{"compound": "orthorhombic Ag5AuSn2 intermetallic", "space_group": "Amm2, No. 38", "system": "with the lattice vectors of Cu5AuSn2", "method": "DFT-PBEsol", "mean distance to the closest neighbouring atom [Å]": 2.678, "mean Ag-site bond distance (CN = 12) [Å]": 2.753}
{"compound": "monoclinic Li2Na3Ag3Se4 (lithium sodium silver selenide)", "space_group": "Cm, No. 8", "method": "DFT-PBE", "remark": "doubtful", "directional harmonic mean hole mass ⟨1/mh*⟩⁻¹ [m_0]": 0.424}
{"compound": "orthorhombic barium monosilicide", "space_group": "Cmcm, No. 63", "method": "r²SCAN+D4", "remark": "doubtful", "Fermi velocity averaged over the Fermi surface [10⁵ m/s]": 2.963}
{"compound": "tetragonal ZrTi3O8 (zirconium titanium oxide)", "space_group": "P-4m2, No. 115", "system": "uniaxially strained by +1.5% along [110]", "method": "PET-OMat-S (machine-learned potential)", "cell volume per atom [A^3/atom]": 12.5}
{"compound": "hexagonal NaPbSi (sodium lead silicide)", "space_group": "P63/mmc, No. 194", "method": "DFT (LDA)", "remark": "doubtful", "DOS near EF (about ±0.2 eV) [states/eV per atom]": 0.455}
{"compound": "CsMnH3", "space_group": "Pm-3m", "method": "DFT-r2SCAN", "directional harmonic mean hole mass ⟨1/mh*⟩⁻¹ [m_0]": 3.784, "maximum site-projected spin moment [Bohr magnetons]": 4.384}
{"compound": "iodargyrite (silver monoiodide)", "method": "GFN1-xTB (tight binding)", "cell volume per atom [A^3/atom]": 36.0, "experiment": "volume 34.03 Å³/atom (diffraction)"}
{"compound": "Li2CdSiO4", "space_group": "C2/m", "system": "+2.4% biaxial strain in the (001) plane", "method": "DFT-PBE", "remark": "doubtful", "directional harmonic mean hole mass ⟨1/mh*⟩⁻¹ [m_0]": 1.358}
{"compound": "monoclinic HfZr2TiO8 (hafnium zirconium titanium oxide)", "space_group": "Pm, No. 6", "system": "(100)-plane biaxial strain: -2.25%", "method": "PET-OMat-S+D3(BJ) (machine-learned potential)", "strain-induced change in total energy [meV per atom]": 13.28, "average of the two in-plane principal stresses (tension taken as positive) [GPa]": -8.708}
{"compound": "trigonal SnC2Si9", "space_group": "P3, No. 143", "system": "(0001)-plane biaxial strain: -2%", "method": "HSE06@PBE", "theoretical bandgap energy [eV]": 1.23}
{"compound": "monoclinic Zr3Ti3C2N4", "space_group": "Cm, No. 8", "system": "uniaxially strained by +2% along [010]", "method": "DFT-r2SCAN", "DOS near EF (about ±0.4 eV) [states/eV per atom]": 0.336, "strain-induced change in total energy [meV per atom]": 5.583, "longitudinal stress in uniaxial tension (+) or compression (−) [GPa]": 8.146}
{"compound": "AlGaB2N4", "space_group": "Amm2", "system": "-2% uniaxial strain along [001]", "method": "HSE06@PBE", "theoretical minimum direct energy gap [eV]": 4.447}
{"compound": "AgIn4AuSn4", "space_group": "C2", "system": "+2.4% biaxial strain in the (010) plane, other dimensions held", "method": "DFT-PBEsol", "remark": "doubtful", "DOS near EF (about ±0.2 eV) [states/eV per atom]": 0.479, "strain-induced change in total energy [meV per atom]": 10.16}
{"compound": "trigonal InGaAlSb3 (indium gallium aluminum antimonide)", "space_group": "P3m1, No. 156", "method": "DFT-r2SCAN", "bulk elastic modulus [GPa]": 50}
{"compound": "tetragonal BaPbHf2O6 (barium lead hafnium oxide)", "space_group": "P4/mmm, No. 123", "system": "7.5 GPa", "method": "DFT-PBEsol", "cell volume per atom [A^3/atom]": 13.6}
{"compound": "tetragonal ScBN2", "space_group": "P4/mmm, No. 123", "method": "DFT-PBE", "ρ_calc [g/cm3]": 3.717, "mean distance to the closest neighbouring atom [Å]": 2.105, "a [Å]": 2.977, "cell parameter along the c axis [Å]": 4.223, "mean B-site bond distance (CN = 6) [Å]": 2.107}
{"compound": "hexagonal Na2Li6MnO6 (sodium lithium manganese oxide)", "space_group": "P63cm, No. 185", "method": "PBE+U", "theoretical lowest unoccupied minus highest occupied band energy on the Brillouin-zone sampling grid (can exceed the band gap, 0 if smaller than 0.1 eV) [eV]": 1.08}
{"compound": "trigonal HfZrS4 (hafnium zirconium sulfide)", "space_group": "P-3m1, No. 164", "system": "4 GPa", "method": "DFT (LDA)", "cell volume per atom [A^3/atom]": 19.3}
{"compound": "tetragonal Al2Sn intermetallic", "space_group": "I4/mmm, No. 139", "method": "rev-vdW-DF2", "remark": "doubtful: it relaxed to a cell whose proportions differ from the given one's by over 8%", "cell volume per atom [A^3/atom]": 21.5}
{"compound": "cubic zirconium oxide", "method": "WC", "cell volume per atom [A^3/atom]": 10.9, "experiment": "volume 11.34 Å³/atom (diffraction)"}
{"compound": "tetragonal Cu2PbGeS4", "space_group": "I-4, No. 82", "system": "(001)-plane biaxial strain: +1.2%", "method": "DFT-r2SCAN", "relative change in the (001) interplanar spacing [%]": -1.692}
{"compound": "monoclinic InGa5PAs5", "space_group": "Cm, No. 8", "method": "MACE-MPA-0+D3(BJ) (machine-learned potential)", "remark": "without LO-TO splitting", "maximum zone-center phonon frequency (no LO-TO splitting) [cm-1]": 342}
{"compound": "trigonal InGaSSe", "space_group": "P3m1, No. 156", "system": "(0001)-plane biaxial strain: +1.2%", "method": "PBE+D3(BJ)", "remark": "without LO-TO splitting", "maximum zone-center phonon frequency (no LO-TO splitting) [cm-1]": 296}
{"compound": "tetragonal Tl6Sb5Bi", "space_group": "P-4m2, No. 115", "system": "uniaxially strained by -2% along [100]", "method": "SevenNet-0 (machine-learned potential)", "cell volume per atom [A^3/atom]": 39.5}